{"formula": "Cd4Mg2Na3P5", "sg": "P3m1", "xc": "r²SCAN", "E_form [eV atom⁻¹]": -0.46}
{"formula": "La4Cu2Fe2O11", "sg": "Pm", "xc": "r2SCAN+rVV10", "maximum on-site magnetic moment [Bohr magnetons]": 3.68, "magnetic polarization J [T]": 0.00, "ferromagnetic stabilization energy relative to the lowest competing magnetic order [meV per magnetic atom]": -49}
{"formula": "TiS2", "sg": "P2_1/c", "lab value": "TiS2 (1T, P-3m1): band gap 0.17 eV", "xc": "PBE", "calculated Eg [eV]": 0.16}
{"formula": "Zr4Hf5C", "sg": "P-3m1", "xc": "r²SCAN", "E_form [eV atom⁻¹]": -0.17}
{"formula": "FeAg2GeSe4", "sg": "I-42m", "xc": "r²SCAN", "net magnetization [μB per atom]": 0.00}
{"formula": "VO", "sg": "C2/m", "case": "transition: Néel", "xc": "r2SCAN+U linear response, Monte Carlo", "Néel temperature from linear-response theory [K]": 802}
{"formula": "TcRbF4", "sg": "C2/c", "xc": "r2SCAN+rVV10", "E_form [eV atom⁻¹]": -2.53}
{"formula": "LiY4RhSi4", "sg": "P21/m", "xc": "r²SCAN", "calculated density [g/cc]": 4.74, "formation energy ΔEcp relative to the most competing phases [meV/atom]": 20, "atomization energy per atom [eV atom⁻¹]": 5.10, "DOS(EF) [per eV per atom]": 0.33}
{"formula": "Mn2LiS3", "sg": "Cmc2_1", "xc": "r²SCAN", "E_form [eV atom⁻¹]": -1.05}
{"formula": "Li5ON", "sg": "P6_3/mmc", "xc": "PBE", "calculated density [g/cc]": 1.79, "formation energy ΔEcp relative to the most competing phases [meV/atom]": 40, "atomization energy per atom [eV atom⁻¹]": 3.31}
{"formula": "Li3K4As7Te7O42", "sg": "P3", "xc": "r2SCAN+rVV10", "G-modulus [GPa]": 31, "E [GPa]": 78}
{"formula": "Mo2WSe6", "sg": "P-62m", "xc": "r²SCAN", "clamped-ion permittivity ε∞ computed with the r2SCAN functional": 10.82}
{"formula": "CoRbCl3", "sg": "Pm-3m", "xc": "r²SCAN", "net magnetization [μB per atom]": 0.00}
{"formula": "tetragonal tungsten bronze W5K3O15", "xc": "r²SCAN", "calculated density [g/cc]": 7.22, "formation energy ΔEcp relative to the most competing phases [meV/atom]": -8, "atomization energy per atom [eV atom⁻¹]": 6.07, "DOS(EF) [per eV per atom]": 0.25}
{"formula": "VAgRb2Se4", "sg": "Fddd", "case": "non-spin-polarized", "lab value": "VAgRb2Se4 (Fddd): volume 30.71 Å³/atom (diffraction)", "xc": "r2SCAN+rVV10", "volume per atom [Å3/atom]": 30.1}
{"formula": "Ba2AsCl", "sg": "R-3m", "xc": "AFQMC on cohesion (against r2SCAN+rVV10)", "auxiliary-field quantum Monte Carlo correction to the cohesive energy [eV atom⁻¹]": -0.26}